freestanding (100)-oriented antipolar Pbca ZrO2 thin film with a thickness of 6 cation layers, indexed on a 10.1 × 5.3 × 5.1 Å cell, with 1 H2O taken up on each face per 27 Å² cell / one-shot HSE06 on r2SCAN+rVV10 orbitals and geometries (remark: the same calculation in r2SCAN+rVV10 missed its lab check) / surface energy γ (mean of both faces, relative to the crystal and free H2O at 0 K): 0.76 J m⁻² / E_ads per H2O on the clean slab (negative if exothermic): -1.656 eV
bond-switch-generated a-SiO2 of normal density, one H2O molecule / transition-state theory on r2SCAN+rVV10 (remark: not checked against measurements; the glass is a bond-switching model; may hold only below about 10^4 Pa; uncertain by an order of magnitude or more; a real film may be far more permeable; in some cells a lower path may be missing) / dilute-gas permeability at 25 °C (log10 of the value in mol/(m s Pa), median of 5 cells): -18.3
HfZrO4 [Pc], Cu replacing Hf (Cu_{Hf}), net spin 3 μB at charge +2 and 4 μB at charge +1, in a metastable form at charge +1 / r²SCAN (remark: the same atoms are lower as another defect; one charge is never the lowest (negative U); a lower electronic state was found; one charge would lose its carrier to a band; the host also self-traps holes; such energies were too low in their lab check) / vertical photoionization energy for hole emission from charge state +2: 1.56 eV
amorphous In-Zn oxide (In:Zn = 2:1), O atom (neighbours Zn at 2.01 Å (which has 4 O), In at 2.17 Å (6 O), In at 2.18 Å (5 O), In at 2.32 Å (6 O); 2.54 Å from the defect) at interstitial H (charge 0; as H on metal; nearest metals Zn at 1.7 Å, In at 2.3 Å, Zn at 2.4 Å, Zn at 2.6 Å and In at 3.2 Å) / HSE06 on r2SCAN geometries (remark: a learned potential made the glass; the structure isn't a minimum in HSE06; this form is never the stable one in HSE06) / integrated s spin density within the atom's PAW sphere: 0.004 electrons / p-projected spin density integrated over the atomic PAW sphere: 0.120 electrons
amorphous-phase InGaZnO4, O atom (bonded to 1 In, 1 Ga and 1 Zn; 3.01 Å from the defect) at an O vacancy holding two H (charge 0; as two H on metals; the missing O was bonded to 1 In, 1 Ga and 1 Zn; nearest metals Ga at 1.9 Å, Zn at 2.3 Å, In at 2.5 Å, Ga at 2.8 Å and Ga at 3.1 Å) / r²SCAN (remark: not checked against measurements; a learned potential made the glass; includes a lasting rearrangement of the glass; with the core hole its sign may differ) / O 1s BE shift (initial state only) vs. mean O BE of the defect-free film: -0.31 eV / initial-state oxygen 1s core-electron binding energy minus that of the same atom without the defect: -0.03 eV
dissociative ionization of gaseous IrF2Cl2 into IrF2Cl + Cl⁺ + 2 e⁻ by electron impact / ωB97M-V//ωB97X-D3(BJ) (remark: not checked against measurements) / reaction threshold energy from thermochemistry at 0 K: 15.40 eV
an O vacancy in amorphous In-Ga-Zn oxide (In:Ga:Zn = 1:4:1) / r²SCAN (remark: a learned potential made the glass; not checked against measurements; the RPA puts such levels lower in energy; some of its traps are shallow in r2SCAN, and may ionise in a larger cell) / standard deviation among sites of the thermodynamic charge transition level (+2/0): 0.34 eV / site-to-site standard deviation of the +2/0 thermodynamic transition level, allowing any energy-lowering hop in each charge state: 0.31 eV / σ_sites of the +2/0 transition level, both charges at a single site: 0.34 eV
hafnon (HfSiO4), O-site vacancy (V_{O}), charge -3, spin 1/2, about Cs symmetry, nucleus: Hf with 7 O at 2.09 to 2.38 Å and 1 Hf at 3.06 Å, 3.06 Å from the atom with the most spin / HSE06 (remark: hardly checked against measurements for such a metal; the state is in doubt; the orbital term is left out, and may be large; the isotropic part lacks core polarization) / smallest-magnitude principal value of the ¹⁷⁷Hf hyperfine tensor: -18.4 MHz / ¹⁷⁷Hf A-tensor eigenvalue of intermediate magnitude: -20.3 MHz / largest-magnitude principal value of the ¹⁷⁷Hf hyperfine tensor: -25.5 MHz
gaseous SbMe, name: methylantimony / binary-encounter-Bethe (BEB) theory on Hartree-Fock orbitals with an ωB97M-V threshold (remark: not checked against measurements) / total electron impact ionisation cross-section at 8 eV: 0.0210 Å² / total electron impact ionisation cross-section at 10 eV: 0.835 Å² / total electron impact ionisation cross-section at 12 eV: 1.83 Å² / total electron impact ionisation cross-section at 15 eV: 3.08 Å² / total electron impact ionisation cross-section at 20 eV: 5.02 Å² / total electron impact ionisation cross-section at 30 eV: 7.26 Å²
amorphous In-Ga-Zn-O (In:Ga:Zn = 5:1:3), O atom (bonded to 1 In, 1 Ga and 1 Zn; 2.99 Å from the defect) at an O vacancy (charge 0; the missing O was bonded to 2 In, 1 Ga and 1 Zn; nearest metals Ga at 1.7 Å, Zn at 1.7 Å, In at 2.5 Å, In at 3.0 Å and Ga at 3.5 Å) / HSE06 on r2SCAN geometries (remark: such values missed their lab check; a learned potential made the glass) / C_Q(¹⁷O): 5.02 MHz
Y2O3(111) (bixbyite, Ia-3, fluorinated surface, 3.1 F/nm²), reaction Y* + 3 F* + 3 HCl(g) → Y vacancy + YCl3(g) + 3 HF(g) at a top Y atom (originally bonded to 3 O and 3 F), 1.94 nm² cell / ωB97M-V//r2SCAN+rVV10 (remark: r2SCAN+rVV10 missed its lab check on which materials etch) / total reaction energy per atom removed: 9.13 eV
clean α-Al2O3(0001), Cl atom (bonded to Al of the surface; Cl-surface Al 2.13 Å) of reacted SiH2Cl2 (split into SiH2 (on O) and 2 × Cl (on Al)), coverage 0.73 per nm² / r2SCAN ΔSCF on r2SCAN+rVV10 geometries (remark: its lab check passed, but had no case like this; other products may be lower) / Cl 2p3/2 binding energy (referenced to the vacuum level of the adsorbate-free surface, calibrated to one measured line): 202.83 eV
γ′-Ni3Al / optB88-vdW//rev-vdW-DF2 (remark: only collinear orders in a small cell were searched) / M_tot per f.u.: 0.70 μ_B / maximum atomic magnetic moment μ_max: 0.24 μ_B [measured: ordered moment 0.075 μB (cubic Cu3Au type (L1_2), for Ni, magnetisation)]
bond-breaking step MoO2Cl2* → MoOCl2* + O* on chlorine-precovered molybdenum (110), 5.3 Cl nm⁻², 1.12 nm² cell / rev-vdW-DF2 (remark: the layer rearranges into a higher form than its reference, and a lower one may exist) / molybdenum-oxygen distance in the activated complex (bond being broken): 2.75 Å / abs(ν_imag) at the TS, rigid slab: 44 1/cm / net Bader charge of the adsorbate at the transition state: -1.96 e / zero-point energy correction to the forward activation energy: -0.01 eV
gaseous W(CF3)Cl5⁺, doublet, cation of: pentachloro(trifluoromethyl)tungsten / ωB97X-D3(BJ) / W–C interatomic distance: 2.923 Å / shortest centre–ligand W–Cl bond distance: 2.165 Å / longest W(center)–Cl(ligand) distance: 2.232 Å / smallest ∠(C–W–Cl): 76 deg / θ_max(C–W–Cl): 177 deg / minimum bond angle θ(Cl–W–Cl): 87 deg
Ru(0001) surface with a 1/4 ML p(2×2) oxygen adlayer in hcp hollow sites, O atom (bonded to C, and to Ru of the surface; one of 3 alike) of intact adsorbed tricarbonyl(1,3-cyclohexadiene)ruthenium, coverage 0.99 per nm² / RPBE ΔSCF on r2SCAN+rVV10 geometries (remark: not checked against measurements) / core-level O 1s binding-energy shift (relative to O bonded to C in gaseous Ru(chd)(CO)3, after adding the adsorbate-free surface's work function): -2.89 eV
Ruddlesden-Popper Sr3Ti2O7 with 2 Ti replaced by Zr per 2 formula units, lowest arrangement found, stress-free, space group P21, the ideal Ruddlesden-Popper cell's axes a ≤ b / GGA-PBEsol (remark: the same calculation in PBEsol on the r2SCAN+rVV10 structure missed its lab check) / optical dielectric constant ε_opt (E ∥ a): 4.88 / b-axis optical permittivity: 4.88 / cc component of the high-frequency dielectric tensor ε∞: 4.76
rupture of the Hf–N bond of Hf(OH)3-NHHf(OH)3 (a molecular model of the oxidised surface of hafnium nitride) by the OH⁻ anion in water, 3 further explicit waters, etchant at 1 mol/L, hydrolysis / ωB97M-V/SMD//B3LYP-D4 (remark: this method missed its lab check; the metal has fewer neighbors than in many solids, so may react far more easily than its film; the metal may hold too few waters; ωB97M-V's barriers on metals are below measured ones; forms with a further bridge, which can be much lower, were left out) / gas-phase ΔEel part of the activation Gibbs energy at 25 °C: 44.4 kJ mol⁻¹ / continuum solvation component of the Gibbs free energy barrier at 25 °C: 13.7 kJ mol⁻¹ / ZPE correction to the activation free energy at 25 °C: -7.6 kJ mol⁻¹ / thermal enthalpy correction to ΔG‡ (excluding ZPE) at 25 °C: 1.2 kJ mol⁻¹ / −TΔS contribution to ΔG‡ at 25 °C: -4.1 kJ mol⁻¹
Mo3Si [Pm-3n] / PBEsol + defect scattering theory (remark: not checked against measurements) / ρ0 per at.% excess Mo (dilute limit, Mo_Si antisites): 24.8 μΩ·cm / ρ0 per at.% excess Si (dilute limit, Si_Mo antisites): 14.5 μΩ·cm
an O vacancy in a stack of monoclinic HfO2(010) between Mo(110) electrodes with 5.6 more O per nm², 9.8 Å from the electrode's outer plane at interface 1, in the monoclinic HfO2, at a site bonded to 3 Hf, 9.4×10¹³ per cm² / LAK (remark: one site in one model; another charge is nearly as low) / charge state q(EF = EF,electrode): 0.00 e / electrons donated by the defect to the electrode (Bader): 0.00
β-Ga2O3 (C2/m) with Zr on 2.5% of the Ga sites (9.5×10²⁰ cm⁻³), periodic array of neutral dopants, site beside 6 O, at the undoped r2SCAN lattice, no spin-orbit coupling / LAK on r2SCAN geometries (remark: not checked against measurements) / number of conduction electrons per impurity atom: 1
amorphous In-Ga-Zn oxide (In:Ga:Zn = 1:1:2), In atom (bonded to 6 O at 2.13 to 2.28 Å), defect-free, quenched sample 6 / HSE06 on r2SCAN geometries (remark: such values missed their lab check, which had only other elements; a learned potential made the glass) / ¹¹⁵In NMR quadrupolar coupling parameter C_Q: -227 MHz
perovskite polymorph of SrTiO3, (001) film at -3% biaxial strain, space group I4cm, pseudocubic axes a ≤ b, single domain at 0 K and fixed strain / LDA (remark: the same calculation in r2SCAN+rVV10 missed its lab check; the cell is polar, so this may be a frozen ferroelectric's response; omits the quantum motion that keeps real SrTiO3 non-polar) / out-of-plane dielectric constant between fields of ±1 MV/cm: 50.6 / change in out-of-plane polarization from 0 to 1 MV/cm, for the stiffer sign of the field: 3.72 μC cm⁻² / capacitive energy density at 1 MV/cm (E ⊥ film plane, stiffer bias direction): 1.80 J/cm³
ligand exchange reaction [Cr(H2O)6]³⁺ + HO2⁻ → [Cr(HO2)(H2O)5]²⁺ + H2O in water, ligand, in any protonation state: peroxide / LC-ωPBE-D3(BJ)/SMD//B3LYP-D4 with no outer waters (remark: the same calculation in ωB97M-V/SMD missed its lab check; the method's mean absolute error on like measurements is 8.8 log units) / log10 of the complex formation constant at 25 °C: 22.8
[HfF(OH)(H2O)5]²⁺(aq) ⇌ [HfF(OH)2(H2O)4]⁺(aq) + H⁺(aq) / ωB97M-V/SMD//B3LYP-D4 with no outer waters and a literature proton hydration energy (remark: this method missed its lab check; the method's mean absolute error on like measurements is 4.1 log units) / pKa value at 25 °C: -1.5 / standard Gibbs free energy of reaction at 25 °C: -8.4 kJ mol⁻¹
reaction CH* → C* + H* on Si-terminated tetragonal MoSi2(112) / r2SCAN+rVV10//rev-vdW-DF2 (remark: the same calculation in rev-vdW-DF2 missed its lab check; the surface itself rearranges) / Ea from the adsorbed reactant: 1.99 eV
Li–Cr pair (neutral atoms, isolated), lowest electronic state found, relative to the separate atoms / scalar-relativistic MP2 (remark: not checked against measurements) / interaction energy at a separation of 0.07 Å: 9107.5 eV / interaction energy at a separation of 0.1 Å: 5381.3 eV / interaction energy at a separation of 0.125 Å: 3791.2 eV / interaction energy at a separation of 0.15 Å: 2809.2 eV / interaction energy at a separation of 0.2 Å: 1679.4 eV / interaction energy at a separation of 0.25 Å: 1064.1 eV
N occupying the oxygen site in amorphous 3:1:2 In-Ga-Zn oxide, at an O site originally bonded to In at 2.07 Å, In at 2.13 Å, In at 2.15 Å / HISS (remark: a learned potential made the glass; not checked against measurements, and a related check on crystals missed; one site in one model) / O vacancy filling energy relative to ½N2 (q = 0 empty, q = -1 filled, EF at the CBM, negative if exothermic): 1.02 eV / O vacancy filling energy relative to ½N2 (q = +2 empty, q = -1 filled, EF at the CBM, negative if exothermic): 1.64 eV
β-Si3N4(0001) with 6.0 NH2 and 6.0 NH per nm², C atom (in C2H7GaN; bonded to 2 H, C and Ga) of the adsorbed product of the step N-GaEt2* + NH3 → N-GaEt(NH2)* + C2H6 (earlier: GaEt3 binds at N-H and loses Et as C2H6), coverage 0.67 per nm² / r2SCAN on r2SCAN+rVV10 geometries (remark: the product may have lower forms) / ground-state Bader charge of C: -0.33 e / Bader charge on core-ionised C, counting the hole's positive charge: -1.16 e / Bader electron gain ΔN of the adsorbate in response to core ionization (overestimates the transferred charge): 0.19
Cu [Fm-3m], substitutional-interstitial Ru-H pair (Ru on the Cu site), 108-site supercell, 3.20 Å apart, sharing 3 host neighbours, H beside 6 Cu / RPBE on rescaled r2SCAN geometries (remark: not checked against measurements) / E_bind (> 0 attractive, < 0 repulsive): -0.057 eV
H-type WSe2/MoSe2 heterobilayer with AbA/CbC stacking (bottom/top), sites lettered from the bottom, anions in capitals, strained to a common lattice, doped by two symmetric gates, carriers at 300 K, atoms held fixed, steps are vacuum above minus below, each extrapolated to the plane midway between the outermost atoms / r2SCAN+rVV10 (remark: this method missed its lab check) / potential step at a p-type carrier density of 3×10¹³ cm⁻²: -107.4 mV / potential step at a p-type carrier density of 1×10¹³ cm⁻²: -64.0 mV / potential step at a p-type carrier density of 0.3×10¹³ cm⁻²: -43.5 mV / potential jump at n = p = 0: -33.2 mV / potential step at an electron density of 0.3×10¹³ cm⁻²: -62.8 mV / potential step at an electron density of 1×10¹³ cm⁻²: -127.5 mV
monoclinic HfO2, diffusion of interstitial In, path: the lowest for long-range travel within one plane, charge +1 / HSE06 (remark: not checked against measurements) / migration energy: 2.08 eV